Within optB88-vdW, SnGa4Se7 (space group No. 7) is found to have an a-axis lattice constant of 7.687 Å, a unit-cell parameter b of 6.757 Å, a unit-cell edge length c of 13.204 Å and a β of 106.95 °. Experiment gives it a = 7.577, b = 6.666, c = 13.023 Å (293 K, X-ray diffraction, on the paper's own axes).

TbN (space group No. 225) was studied in revPBE, where its C33 equals 306 GPa, its C44 equals 117 GPa and its C66 equals 117 GPa.

Within r²SCAN, CsCl-type CsI is found to have a bulk modulus K of 12 GPa. Experimentally, it has a bulk modulus of 12.6 GPa (adiabatic).

pyrite FeS2 (space group No. 205) (on the r2SCAN structure) was studied in r2SCAN with independent particles and r2SCAN's gap (remark: at long wavelengths), where its refraction index equals 3.90 and its birefringence magnitude equals 0.000. Experimentally, it has a refractive index of 2.6 (at 550 nm).